{"compound": "monoclinic CrNb2Se4(20-1) surface", "space_group": "C2/m, #12", "method": "r²SCAN+rVV10", "surface formation energy [J m-2]": 0.50}
{"compound": "rock-salt cobaltous oxide", "experiment": "volume = 9.68 Å³/atom (diffraction)", "method": "r²SCAN+U", "volume per atom [Å3/atom]": 9.7}
{"compound": "WSi3", "space_group": "P42/mnm", "method": "DFT (r2SCAN)", "calculated band gap [eV]": 0.00}
{"compound": "CuNiCoFeO4", "space_group": "P2/c", "method": "r²SCAN+U", "density [g/cm3]": 5.99, "formation energy with respect to competing phases [meV atom⁻¹]": 30}
{"compound": "monoclinic La3Rh2Ge4", "space_group": "C2/m, #12", "method": "r²SCAN+DMFT at 600 K with a fixed double counting", "magnetic-ion character at the poorer band edge in DMFT, set to 0 if gapless or if a wide band determines the gap [%]": 0.00}
{"compound": "tetragonal dimanganese nitride", "space_group": "I41/amd, #141", "experiment": "Mn2N (ξ-Fe2N type, Pbcn): ordered moment = 1.4 μB (for Mn, 230 K, neutron diffraction)", "method": "DFT (r2SCAN)", "maximum atomic magnetic moment μ_max [Bohr magnetons]": 3.26, "μ_0M_s [T]": 0.00, "spin polarization ratio at the Fermi energy (absolute value) [%]": 0.00, "ferromagnetic stabilization energy relative to the lowest competing magnetic order [meV per magnetic atom]": -170}
{"compound": "triclinic LiLa4MoRe2O12(11-2) surface", "space_group": "P-1, #2", "method": "DFT (r2SCAN)", "surface formation energy [J m-2]": 1.36}
{"compound": "BC6N", "space_group": "R3m", "method": "DFT (r2SCAN)", "total magnetic moment per atom [Bohr magnetons per atom]": 0.00}
{"compound": "orthorhombic CoTe2", "space_group": "Pnnm", "method": "DFT (r2SCAN)", "bulk modulus B [GPa]": 75}
{"compound": "monoclinic CoMnBO5", "space_group": "P21/c, #14", "method": "r²SCAN+U", "volume per atom [Å3/atom]": 8.5}
{"compound": "Cu3Au-type ZrPt3(111) surface", "method": "DFT (r2SCAN)", "work function Φ [eV]": 5.04}
{"compound": "CuGaSe2", "space_group": "P-4m2", "experiment": "CuGaSe2 (I-42d): cohesive energy = 3.456 eV per atom (mass spectrometry)", "method": "AFQMC on cohesion (with the RPA's size correction)", "auxiliary-field QMC cohesive energy E_coh [eV/atom]": 3.54, "proportion of the cohesion energy arising from correlation effects [%]": 47}
{"compound": "Ga8C", "space_group": "P21/c", "method": "DFT (r2SCAN)", "volume per atom [Å3/atom]": 18.8}
{"compound": "WBi", "space_group": "P3m1", "method": "r²SCAN+rVV10", "enthalpy of formation [eV/atom]": 0.05}
{"compound": "trigonal SrMn7O8", "space_group": "P3m1, #156", "method": "r²SCAN+U", "volume per atom [Å3/atom]": 14.1}
{"compound": "triclinic Mn2MoO6", "space_group": "P-1, #2", "method": "r²SCAN+U", "density [g/cm3]": 5.11, "formation energy with respect to competing phases [meV atom⁻¹]": 23}
{"compound": "rhombohedral YCrNbO7", "space_group": "R3m, #160", "method": "r²SCAN+rVV10", "enthalpy of formation [eV/atom]": -2.60}
{"compound": "monoclinic Cu2CoSbO5", "space_group": "C2/m, #12", "method": "r²SCAN+U+rVV10", "total magnetic moment per atom [Bohr magnetons per atom]": 0.00}
{"compound": "monoclinic Zr3CO4", "space_group": "P21/m, #11", "method": "r²SCAN+rVV10", "enthalpy of formation [eV/atom]": -3.02}
{"compound": "monoclinic CoSnF4", "space_group": "P21/c, #14", "method": "r²SCAN+U+rVV10", "enthalpy of formation [eV/atom]": -2.34}
{"compound": "cubic Y3GaO6", "space_group": "Ia-3, #206", "method": "DFT (r2SCAN)", "enthalpy of formation [eV/atom]": -3.31}
{"compound": "CuInAsO5", "space_group": "P4/nmm", "method": "r²SCAN+rVV10", "remark": "the magnetic order is undecided", "maximum atomic magnetic moment μ_max [Bohr magnetons]": 0.64, "μ_0M_s [T]": 0.11, "spin polarization ratio at the Fermi energy (absolute value) [%]": 100, "ferromagnetic stabilization energy relative to the lowest competing magnetic order [meV per magnetic atom]": 4}
{"compound": "tetragonal BaGd2PdO5", "space_group": "P4/mbm, #127", "method": "DFT (r2SCAN)", "bulk modulus B [GPa]": 141}
{"compound": "CrTa2O6", "space_group": "P21/c", "method": "r²SCAN+U", "density [g/cm3]": 8.09, "formation energy with respect to competing phases [meV atom⁻¹]": 22}
{"compound": "tetragonal NdCoSi", "space_group": "I41md, #109", "method": "DFT (r2SCAN)", "volume per atom [Å3/atom]": 19.7}
{"compound": "hexagonal tricalcium dinitride", "space_group": "P63/mmc, #194", "method": "DFT (r2SCAN)", "volume per atom [Å3/atom]": 18.9}
{"compound": "monoclinic KNa2AcBi2Se6", "space_group": "C2/m, #12", "system": "light: 520, lifetime: 1, gap: HSE06, bands: semilocal", "method": "a photovoltaic cell's simulation (drift-diffusion, with HSE06's gap and AMSET on r²SCAN's bands)", "optical-to-electrical conversion efficiency under 520 nm laser irradiation [%]": 48.4, "open-circuit voltage under 520 nm laser illumination [V]": 1.49, "I_sc per watt of incident laser power at 520 nm [mA/W]": 395, "fill factor (FF) under a 520 nm laser [%]": 82}
{"compound": "orthorhombic TcCo2Pt", "space_group": "Cmcm, #63", "method": "DFT-PBEsol", "remark": "the magnetic order is undecided", "total magnetic moment per atom [Bohr magnetons per atom]": 0.00}
{"compound": "monoclinic Cu3HgMnSbO6", "space_group": "C2, #5", "method": "r²SCAN+U", "maximum atomic magnetic moment μ_max [Bohr magnetons]": 4.28, "μ_0M_s [T]": 0.00, "ferromagnetic stabilization energy relative to the lowest competing magnetic order [meV per magnetic atom]": -1}
{"compound": "rhombohedral In6IrO12", "space_group": "R-3, #148", "method": "DFT (r2SCAN)", "E(lowest collinear) − E(spin spiral) [meV per magnetic atom]": 0.0, "magnitude of the spin-spiral wave vector q [° per nm]": 0, "spin-spiral turn angle between the closest neighbors that turn, measured from collinear alignment [deg]": 0.00, "relative reduction in the energy cost of a spin twist due to competing magnetic couplings [%]": 70}
{"compound": "tetragonal YVGe", "space_group": "I4/mmm, #139", "method": "DFT (r2SCAN)", "total magnetic moment per atom [Bohr magnetons per atom]": 0.00}
{"compound": "rhombohedral Lu2CoRu3", "space_group": "R-3m, #166", "method": "DFT (r2SCAN)", "density [g/cm3]": 11.98, "formation energy with respect to competing phases [meV atom⁻¹]": 16, "cohesive energy of the solid [eV/atom]": 5.72, "DOS(E_F) [per eV per atom]": 0.65}